When the Br_Se defect in MoTiSe2Te2 [P-6m2, no. 187] ((0001) biaxial strain ε∥ = -0.8% (ordered-cell indexing), 1 of 8 sublattice sites) is calculated with LDA (remark: doubtful), the DOS near EF (about ±0.4 eV) is 0.679 states/eV per atom. When the (10-10) surface of TlBiTe2 (thallium bismuth telluride) [R-3m, no. 166] (slab thickness = 7.9 Å) is calculated with WC, the electron affinity (EA) is 4.42 eV. We ran GGA-PBEsol on Hf5CN4 [I4/m, no. 87] and found that its DOS near EF (about ±0.4 eV) is 0.275 states/eV per atom. When the (010) surface of Ta3CN2 [Cm, no. 8] (slab thickness = 4.4 Å) is calculated with GGA-PBEsol, the work function φ is 4.23 eV. When a sheet of SnPt2S3Se3 [Cm] (1 layer) is calculated with SCAN (remark: doubtful: it includes the strain energy of another functional's geometry), the ΔHf is -0.47 eV atom⁻¹. We ran GGA-PBE on the (100) surface of tetragonal PdBi2 (slab thickness = 8.4 Å) and found that its average distance from each atom to its closest neighbor is 2.891 Å, its geometric slab thickness excluding atomic radii is 6.726 Å and its shortest interatomic distance is 2.771 Å. When a (001) film of ZnSnO3 (about 12 Å thick, with Se for the outermost O) is calculated with GGA-PBE, the Fermi-level density of states is 0.091 states/eV per atom. When the (001) surface of Al3Zn2 [C2/m, no. 12] (slab thickness = 17.9 Å) is calculated with GGA-PBEsol, the DOS near EF (about ±0.2 eV) is 0.343 states/eV per atom. When a thin (100)-oriented layer of MnAlGe (manganese aluminum germanide) (roughly 8 Å in thickness, outermost Mn sites occupied by Fe) is calculated with RPBE, the DOS near EF (about ±0.2 eV) is 0.552 states/eV per atom, the spin polarization P close to the Fermi level is -27.68 % and the highest spin moment of any atom is 2.458 μB. We ran HSE06 on the (11-20) surface of ZnMgO2 [P3m1, no. 156] (slab thickness = 9.9 Å) and found that its ionisation energy is 6.92 eV. We ran GGA-PBE on ScNbO4 (scandium niobate) [Pmc21, no. 26] and found that its cell parameter a is 3.346 Å, its cell parameter along the b axis is 5.368 Å and its c lattice constant is 7.494 Å. When the V_Ti^× defect (site 2 of 2) in Ti2ZrHfO8 [I-4, no. 82] (24 atoms/cell) is calculated with r²SCANh, the calculated widest band gap in the vicinity of the Fermi level is 2.080 eV, the calculated HOMO-LUMO energy gap ΔEHL is 1.722 eV, the net spin magnetization integrated over the cell is 4 μB and the highest spin moment of any atom is 0.750 μB. When the (001) surface of CsBSe3 [P21/c] (8.9 Å film) is calculated with PBE0@PBE, the calculated Eg (direct) is 3.482 eV. We ran r²SCAN+D3(BJ) on the P_S defect (next to 3 W) in WTaS2Se2 [P3m1, no. 156] (1 of 8 replaced) and found that its DOS near EF (about ±0.4 eV) is 0.411 states/eV per atom. We ran LDA on SnPd2Ge [Pmn21, no. 31] and found that its cell parameter a is 3.580 Å, its cell parameter along the b axis is 6.090 Å, its c lattice constant is 6.239 Å, its ρ is 9.867 g/cc, its average distance from each atom to its closest neighbor is 2.545 Å and its shortest interatomic distance is 2.480 Å. When the (0001) surface of Ag3As (silver arsenide) [P63/mmc, no. 194] (slab thickness = 7.2 Å) is calculated with GGA-PBE, the DOS near EF (about ±0.2 eV) is 0.418 states/eV per atom. When Sc2GeSiO7 [Cm, no. 8] is calculated with SevenNet-0+D3(BJ) (machine-learned potential), the Hill-averaged shear modulus GH is 56.34 GPa, the E_Hill is 149.1 GPa, the highest Gamma-point phonon wavenumber of the calculated cell is 1055 cm^-1, the νH is 0.323, the speed of sound (longitudinal, polycrystalline) is 7.553 km/s and the vt (polycrystal) is 3.864 km/s. When NiPtFe2 [Pmmm, no. 47] is calculated with SevenNet-l3i5 (machine-learned potential) (remark: doubtful: it relaxed to a cell whose proportions differ from the given one's by over 8%), the ΔHf is -0.20 eV atom⁻¹. When a neutral Zn vacancy in Hg2ZnS3 [P3m1] (24-atom cell) is calculated with GGA-PBE (remark: doubtful: the moment doesn't fit the electron count, so bands are partly filled on this k-mesh), the net spin magnetization integrated over the cell is 0.758 μB and the highest spin moment of any atom is 0.074 μB. We ran LDA on the (110) surface of CsCl-type WTa (slab thickness = 11.5 Å) and found that its work function φ is 4.98 eV. When TiHf [C2/m, no. 12] is calculated with GGA-PBEsol, the DOS near EF (about ±0.4 eV) is 1.194 states/eV per atom. We ran vdW-DF-cx on TiBr3Cl [P2, no. 3] (remark: doubtful) and found that its electron band mass is 2.42 m0. When the (0001) surface of 2H-silver (slab thickness = 4.7 Å) is calculated with r²SCAN (remark: doubtful: the k-mesh, or the interpolation on it, may be too coarse), the work function φ is 4.63 eV. In the lab, Ag (Fm-3m) shows a work function of 4.3 eV (bulk). When the V_Hf^× defect in Hf2CN [P-3m1, no. 164] (36 atoms per supercell, pure elements as reference) is calculated with GGA-PBEsol, the formation energy is 6.48 eV. When CuAu-ordered GaAlN2 is calculated with GGA-PBE, the ε∞ (isotropic average) is 5.226. As measured, Al0.5Ga0.5N (alloy, P63mc) has an electronic permittivity of 4.4 (film, in the basal plane, infrared ellipsometry). We ran PET-OMat-S (machine-learned potential) on the V_Mo^× defect in γ-molybdenum monocarbide (C-rich environment, 36 atoms per supercell) and found that its formation energy is 5.09 eV. When the (010) surface of β-NaFeO2-type lithium indium diselenide (slab thickness = 17.1 Å) is calculated with GGA-PBE, the specific surface energy is 0.34 J m-2. We ran MACE-MPA-0 (machine-learned potential) on LuScTaNbO8 [P2] and found that its vt (polycrystal) is 2.952 km/s and its ΘD (elastic) is 425.8 K. We ran GGA-PBEsol on CuInTe2 (copper indium telluride) [I-42d, no. 122] and found that its ΔHf is -0.21 eV atom⁻¹. Experimentally, it has a formation enthalpy of -107.1 kJ/mol. We ran r²SCAN on Ti6ZrHfN8 [P2/m, no. 10] and found that its ΔHf is -1.95 eV atom⁻¹. When the (0001) surface of Y2O3 [R-3c] (10.1 Å film) is calculated with PW91, the ionisation energy is 3.58 eV. When the (11-20) surface of AlGa2InSb4 [R3m, no. 160] (slab thickness = 8.8 Å) is calculated with GGA-PBEsol, the electron affinity (EA) is 4.00 eV.